cubic BiF3: theory against experiment

### Lattice constant a
| source | value | notes |
|---|---|---|
| measured | 5.853 Å | cubic |
| PBE | 5.783 Å | calculated |
| r2SCAN | 5.709 Å | calculated |

### Volume
| source | value | notes |
|---|---|---|
| measured | 12.10 Å³/atom | 295 K, diffraction |
| measured | 12.09 Å³/atom | 295 K, diffraction |
| r2SCAN+rVV10 | 11.49 Å³/atom | calculated |
| PBEsol | 11.53 Å³/atom | calculated |
| WC | 11.66 Å³/atom | calculated |
| LDA | 11.03 Å³/atom | calculated |
| PET-MAD-S 1.6 (machine-learned potential) | 11.62 Å³/atom | calculated |
| PBE | 12.09 Å³/atom | calculated |
| PET-MAD-S 1.6+D3(BJ) (machine-learned potential) | 11.52 Å³/atom | calculated |
| revPBE+D3 | 12.26 Å³/atom | calculated |
| SevenNet-l3i5 (machine-learned potential) | 11.95 Å³/atom | calculated |
| PET-OMAD-S (machine-learned potential) | 11.54 Å³/atom | calculated |
| r2SCAN | 11.63 Å³/atom | calculated |
| BLYP+D3 | 12.69 Å³/atom | calculated |

### Density
| source | value | notes |
|---|---|---|
| measured | 8.73 g/cm³ | cubic D03 type |
| measured | 8.3 g/cm³ | cubic, 298 K |
| r2SCAN+rVV10 | 9.61 g/cm³ | calculated |
| r2SCAN | 9.49 g/cm³ | calculated |
| PBE | 9.135 g/cm³ | calculated |

### Formation energy
| source | value | notes |
|---|---|---|
| measured | -904 kJ/mol, or -2.34 eV/atom | formation enthalpy, cubic |
| r2SCAN+rVV10 | -2.471 eV/atom | calculated |
| WC | -2.335 eV/atom | calculated |
| PET-MAD-S 1.6+D3(BJ) (machine-learned potential) | -2.459 eV/atom | calculated |
| SevenNet-l3i5 (machine-learned potential) | -2.226 eV/atom | calculated |
| PBE | -2.148 eV/atom | calculated |
| PBEsol | -2.237 eV/atom | calculated |
| revPBE+D3 | -2.361 eV/atom | calculated |
| r2SCAN | -2.398 eV/atom | calculated |